Calculated properties

Bi2O2Se (space group I4/mmm) / PBE+D3 / computed electronic band gap 0.46 eV
CdZn2O3 (cadmium zinc oxide) (space group Cm), under uniaxial strain of +2% in the [010] direction, other dimensions fixed / DFT-PBEsol (remark: doubtful: the gap is so narrow that the bands may be crossed or inverted) / computed electronic band gap 0.14 eV
BaAl2SnO6 (space group R32) / HSE06@PBE / computed electronic band gap 1.71 eV
NbAg intermetallic (space group Cmmm) / PBEsol+SOC / computed electronic band gap 0.00 eV
SrMg2CdH8 (strontium magnesium cadmium hydride) (space group P-3m1) / HSE03 / computed electronic band gap 2.55 eV
rhombohedral Bi2Se3 (space group R-3m), pressure: 1.5 GPa / DFT-HSE06 / computed electronic band gap 0.44 eV [experiment: Bi2Se3 (layered, ambient-pressure phase, R-3m): band gap = 0.16 eV (optical)]
ordered Cd0.5Hg0.5S (space group P-4m2), +1% strain applied along the [110] axis / PBE0@PBE / computed electronic band gap 1.85 eV
Mg14LiSbO16 (space group P4/mmm) / DFT-PBEsol / computed electronic band gap 1.47 eV
LuGa2AlO6 (lutetium gallium aluminum oxide) (space group R3) / HSE06@PBE / computed electronic band gap 5.16 eV
beta-quartz GeO2 / HSE06@PBE / computed electronic band gap 4.83 eV [experiment: GeO2 (rutile, P42/mnm): band gap = 4.68 eV]
Cs5RbI6 (space group P-3m1) / HSE06@PBE / computed electronic band gap 4.90 eV
ordered ZnS0.5Se0.5 (space group P-4m2) / PBE0@PBE / computed electronic band gap 3.26 eV
VScPSb (space group P63mc), pressure: 20 GPa / SCAN / computed electronic band gap 0.00 eV
K3CuCr2O8 (space group P-3m1) / DFT-r2SCAN / computed electronic band gap 1.17 eV
CuAsBr4 (space group C2/m), pressure: 0.5 GPa / DFT (LDA) / computed electronic band gap 0.20 eV
zinc-blende BiGa, under uniaxial strain of +1% in the [110] direction, other dimensions fixed / DFT-PBEsol / computed electronic band gap 0.00 eV
ordered Mg0.5Zn0.5O (space group R3m), -1% (10-10) biaxial strain / PBE0@PBE / computed electronic band gap 4.10 eV [experiment: Mg0.5Zn0.5O (alloy, P63mc): band gap = 4.5 eV (film)]
NbNaSeS (space group P-6m2), under uniaxial strain of -2.25% in the [0001] direction, other dimensions fixed / DFT (LDA) / computed electronic band gap 0.56 eV
MnZr2Al intermetallic (space group Fm-3m) / rSCAN / computed electronic band gap 0.00 eV
ordered Hf0.5Zr1.5Cu (space group P2/m), strained +1.5% in shear between [001] and [010] / DFT-r2SCAN / computed electronic band gap 0.00 eV
wurtzite CdS (space group P63mc), +2.4% uniaxial strain along [0001] / GW (G0W0 from PBE) / computed electronic band gap 2.13 eV [experiment: unstrained CdS (P63mc): band gap = 2.4 eV (295 K)]
SnGeSi5C5 (space group Cm) / DFT-PBEsol / computed electronic band gap 0.00 eV
ordered Mg0.75Cd0.25O (space group Pm-3m), biaxially strained by +2% in the (110) plane, cell otherwise fixed / DFT-HSE06 / computed electronic band gap 2.50 eV
rock-salt NbN / DFT-PBE / computed electronic band gap 0.00 eV [experiment: band gap = 0 eV (a metal, no gap)]
anatase TiO2, -1% strain applied along the [110] axis / HSEsol / computed electronic band gap 3.56 eV [experiment: unstrained TiO2 (I41/amd): band gap = 3.17 eV (powder, 295 K, diffuse reflectance)]
AlIn2P2Sb (space group Imm2) / WC / computed electronic band gap 0.27 eV
KBiF6 (potassium bismuth fluoride) (space group P42/mcm), pressure: 2 GPa / HSE06@PBE / computed electronic band gap 5.25 eV
SrGaGeH (space group P3m1), -2% biaxial strain in the (10-10) plane / HSE06@PBE / computed electronic band gap 0.95 eV
Ba2LaNbO6 (barium lanthanum niobium oxide) (space group C2/m) / HSE06@PBE / computed electronic band gap 5.04 eV
TaTiW5Mo intermetallic (space group R3m) / DFT-r2SCAN / computed electronic band gap 0.00 eV
BaPbZr2O6 (space group Pmm2), +3% uniaxial strain along [001] / HSE06@PBE / computed electronic band gap 4.95 eV
HfMg4SiO8 (space group C2/m), +1% strain applied along the [010] axis / revPBE / computed electronic band gap 3.35 eV